DFT results

compound  space group  case  functional  remark  result  experiment
Ga3Al2As2Sb3  I-4m2  -  TASK  -  hole mass (harmonic mean over directions) 0.161 m_e  -
In₂CuLiSe₂S₂  #5  -  r²SCAN+rVV10  -  hole mass (harmonic mean over directions) 0.477 m_e  -
Bi₂Si₃Se₉  #176  -  SCAN  -  hole mass (harmonic mean over directions) 0.802 m_e  -
PbCdF4  P4/mmm  at 5 GPa  PBEsol  -  hole mass (harmonic mean over directions) 2.151 m_e  -
H₅NCl₂  #44  shear strain of +1.8% between the [010] and [001] directions  HLE17  doubtful  hole mass (harmonic mean over directions) 5.334 m_e  -
Sc₂NaSbO₆  #146  using the NaSc₂BiO₆ cell parameters  HSE06  doubtful  hole mass (harmonic mean over directions) 7.976 m_e  -
AlCdAsTe  #160  -  PBEsol  -  hole mass (harmonic mean over directions) 0.143 m_e; shear modulus (Hill average) 23.43 GPa; Young's modulus (Hill average) 61.33 GPa; elastic constant C11 85.93 GPa; elastic constant C12 34.54 GPa  -
C₃H₅ClN₂Se  #14  -  LDA  doubtful  hole mass (harmonic mean over directions) 3.882 m_e  -
Sc₂GeO₅  #15  +1% [010] uniaxial strain  WC  doubtful  hole mass (harmonic mean over directions) 2.646 m_e  -
PbIn₂CaCl₆  #146  -  LDA  -  hole mass (harmonic mean over directions) 2.854 m_e  -
C₄Br₆  #166  external pressure of 4.5 GPa  r²SCAN+D4  -  hole mass (harmonic mean over directions) 0.922 m_e  -
AcKCl₄  #74  -  r2SCAN  -  hole mass (harmonic mean over directions) 1.605 m_e; energy relative to the P4/mmm order 13.26 meV/atom  -
r-BN  R3m  at 3 GPa  optB88-vdW  doubtful  hole mass (harmonic mean over directions) 0.924 m_e  -
Na2SiMoN4  I-4  -  mBJ+SOC  doubtful  hole mass (harmonic mean over directions) 2.086 m_e  -
Bi₄RuBr₂  #87  biaxially strained by +3% in the (110) plane  rev-vdW-DF2  doubtful: the cells may differ in a second way, such as a distortion that only some of them made, so their differences needn't come from the stated change  hole mass (harmonic mean over directions) 2.890 m_e; energy relative to the unstrained cell 5.612 meV/atom; mean in-plane stress, positive in tension 1.106 GPa  -
C2H6Zn  P21/c  -  HSE06+D3(BJ)  doubtful  hole mass (harmonic mean over directions) 1.932 m_e  -
Be₄RbAs₃  #123  -  BEEF-vdW  -  hole mass (harmonic mean over directions) 0.268 m_e; shear modulus (Hill average) 30.97 GPa; Young's modulus (Hill average) 75.66 GPa; elastic constant C11 131.0 GPa; elastic constant C12 4.89 GPa  -
ordered Sc₀.₅In₀.₅N  #156  -3.6% [0001] uniaxial strain, lateral dimensions fixed  WC  -  hole mass (harmonic mean over directions) 0.544 m_e  -
PNO  #24  -  LDA  -  hole mass (harmonic mean over directions) 1.970 m_e; shear modulus (Hill average) 54.21 GPa; Young's modulus (Hill average) 121.2 GPa; Poisson's ratio (Hill average) 0.118; longitudinal speed of sound in a polycrystal 6.684 km/s  -
Ga₂BPAs₂  #44  (001) biaxial strain, ε_∥ = +3%, ε_⊥ = 0  LDA  -  hole mass (harmonic mean over directions) 0.148 m_e; energy relative to the unstrained cell 20.41 meV/atom; mean in-plane stress, positive in tension 5.587 GPa  -
VAuF₆  #148  -  TM  doubtful  hole mass (harmonic mean over directions) 1.461 m_e  -
ordered Cs₀.₄Na₀.₂Li₀.₄Br  #2  -  PBEsol  doubtful  hole mass (harmonic mean over directions) 1.252 m_e  -
Ga3Al5P7As  R3m  +1.5% biaxial strain in the (0001) plane  r2SCAN  -  hole mass (harmonic mean over directions) 0.326 m_e; energy relative to the unstrained cell 5.534 meV/atom; mean in-plane stress, positive in tension 2.858 GPa  -
Tl₂CaSe₂O₈  #166  -  PBEsol  doubtful: two programs disagree under PBEsol  hole mass (harmonic mean over directions) 1.791 m_e  -
Ca2AsI  P3m1  +1.12% shear strain between [0001] and [1-100]  r2SCAN  doubtful  hole mass (harmonic mean over directions) 1.084 m_e  -
Ga4TeSe3  P63mc  +0.5% uniaxial strain along [1-100]  LDA  -  hole mass (harmonic mean over directions) 0.111 m_e; energy relative to the unstrained cell 0.166 meV/atom; uniaxial stress, positive in tension 0.413 GPa  -
beta-PbCsBr₃  -  -2% [001] uniaxial strain  r2SCAN  -  hole mass (harmonic mean over directions) 0.221 m_e; energy relative to the unstrained cell 2.349 meV/atom; uniaxial stress, positive in tension -0.912 GPa  unstrained PbCsBr3 (Pnma): hole mass 0.26 m_e (angle-resolved photoelectron spectroscopy)
TaYN₂O  #99  external pressure of 2.5 GPa  TASK  -  hole mass (harmonic mean over directions) 0.481 m_e  -
LiHTe  Pmc21  +2.25% biaxial strain in the (100) plane  rev-vdW-DF2  -  hole mass (harmonic mean over directions) 0.501 m_e; energy relative to the unstrained cell 1.905 meV/atom; mean in-plane stress, positive in tension 0.608 GPa  -
AlCr₂YO₆  #146  -  TASK  doubtful  hole mass (harmonic mean over directions) 5.169 m_e  -
HgCd₂Mg₃Te₆  #8  -  LDA  -  hole mass (harmonic mean over directions) 0.265 m_e  -
ZnCdTe2  R3m  -  LDA  -  hole mass (harmonic mean over directions) 0.161 m_e  -